DFT results

In experiments on unstrained WO3 (P21/c), the band gap is 2.6 eV. HSE06@PBE predicts that WO3 (space group Cmcm) (-2% uniaxial deformation along [100]) has a calculated electronic band gap of 3.04 eV.
r²SCAN gives VHfZrNbO8 (space group I-4) (pressure: 1.5 GPa) a calculated electronic band gap of 0.83 eV.
r²SCAN+rVV10 predicts that Pb2SnTi3O9 (space group P-3m1) has a calculated electronic band gap of 1.59 eV.
HSE06@PBE gives a two-dimensional crystal of MoS2 (biaxial strain ε_∥ = +2.4%) a calculated electronic band gap of 1.87 eV.
HSE06@PBE gives ordered Ga0.875Al0.125P (space group P-4m2) ((001)-plane biaxial strain: +1.2%) a calculated electronic band gap of 2.02 eV.
In experiments on BN (hexagonal, P63/mmc), the band gap is 6.4 eV (approximate). HSE gives w-BN (space group P63mc) a calculated electronic band gap of 6.53 eV.
PBEsol+SOC predicts that ScCu6Al6 (space group Immm) has a calculated electronic band gap of 0.00 eV.
GGA-PBE gives ordered Si0.5Ge0.5O2 (space group Cmmm) a calculated electronic band gap of 2.39 eV.
Experimentally, unstrained SiC (β (cubic, diamond-type), F-43m) has a band gap of 2.2 eV. HSE06@PBE predicts that SiC (space group F-43m) (using the GeC cell parameters) has a calculated electronic band gap of 2.32 eV.
GLLB-SC predicts that MgSnS2 (space group P4/nmm) (at 6 GPa) has a calculated electronic band gap of 1.10 eV.
As measured, TlCl (Pm-3m) has a band gap of 3.22 eV (indirect). r²SCAN predicts that TlCl (space group Fm-3m) has a calculated electronic band gap of 2.88 eV.
PBE+D3(BJ) gives MgSn3O4 (space group P4mm) a calculated electronic band gap of 0.96 eV.
Experiment gives NaNbO3 (Pbcm) a band gap of 3.4 eV (photoconductivity). PBEsol0 predicts that N-phase NaNbO3 has a calculated electronic band gap of 4.78 eV.
HSE gives Pb2TiRuO6 (space group I4/m) (+0.8% uniaxial deformation along [001]) a calculated electronic band gap of 0.00 eV.
HSE06@PBE predicts that Ga5AlP6 (space group C222) ((001)-plane biaxial strain: +1.2%) has a calculated electronic band gap of 2.09 eV.
In experiments on unstrained CaFeOS (polar hexagonal layered, CaZnOS type, P63mc), the band gap is 1.43 eV (powder, diffuse reflectance UV-visible spectroscopy). vdW-DF-cx predicts that CaFeOS (space group Cmc21) ((001) in-plane biaxial strain of -1.5%, no out-of-plane cell relaxation) has a calculated electronic band gap of 0.00 eV.
GGA-PBE gives CaAl2Si2-type BaMg2As2 (space group P-3m1) a calculated electronic band gap of 1.06 eV.
GGA-PBEsol gives In4Al2PSb5 (space group P3m1) a calculated electronic band gap of 0.00 eV.
Measurements on Pb0.5Sr0.5TiO3 (alloy) find an optical gap of 3.55 eV (film). HSE gives SrPbTi2O6 (space group P4/mmm) (33% unlike-species pairs, P4/mmm ordering) a calculated electronic band gap of 3.24 eV.
HSE06@PBE gives a two-dimensional crystal of LaOBiS2 (biaxial strain ε_∥ = +1%) a calculated electronic band gap of 1.34 eV.
HSE06@PBE gives a two-dimensional crystal of MoSTe (biaxial strain ε_∥ = -1%) a calculated electronic band gap of 1.67 eV.
optB88-vdW predicts that Al3B5N8 (space group Cm) (-1% uniaxial deformation along [100]) has a calculated electronic band gap of 3.42 eV.
GGA-PBE predicts that TaWS2Se2 (space group P3m1) ((0001)-plane biaxial strain: -1.5%) has a calculated electronic band gap of 0.00 eV.
Experiment gives AlZr (Cmcm) a band gap of 0 eV (metallic, no gap). GGA-PBEsol predicts that AlZr (space group P-6m2) has a calculated electronic band gap of 0.00 eV.
HSE06@PBE predicts that ordered K0.25Li1.75O (space group P-43m) has a calculated electronic band gap of 5.45 eV.
Measurements on GaS (3-layer polytype, R-3m) find a band gap of 2.55 eV (film, room-temperature photoluminescence). GGA-PBE gives GaS (space group R-3m) ((0001)-plane biaxial strain: +2.4%) a calculated electronic band gap of 0.85 eV.
Experiment gives unstrained PdCoO2 (delafossite, R-3m) a band gap of 0 eV (metallic, no gap). GGA-PBEsol gives delafossite PdCoO2 (space group R-3m) (-1% uniaxial deformation along [11-20]) a calculated electronic band gap of 0.00 eV.
LDA gives ordered NbMoSe2.5Te1.5 (space group Pm) (-1.6% uniaxial deformation along [001]) a calculated electronic band gap of 0.00 eV.
When unstrained VSi2 (P6222) is measured, the band gap is 0 eV (a metal, no gap). GGA-PBEsol predicts that C40 VSi2 (space group P6422) (uniaxial ε_[11-20] = -2.4%, ε_⊥ = 0) has a calculated electronic band gap of 0.00 eV.
GGA-PBEsol predicts that MgAgCu (space group Imma) (-1% uniaxial deformation along [010]) has a calculated electronic band gap of 0.00 eV.
As measured, InAs (wurtzite, P63mc) has a band gap of 0.44 eV (nanostructure, 300 K, polarized photocurrent spectroscopy). r²SCAN predicts that wurtzite InAs ((0001) in-plane biaxial strain of +1%, no out-of-plane cell relaxation) (remark: doubtful: so small a gap may close between the k-points) has a calculated electronic band gap of 0.05 eV.
As measured, MgO (Fm-3m) has a band gap of 7.7 eV (approximate). GW (G0W0@PBE) gives B4 MgO a calculated electronic band gap of 5.64 eV.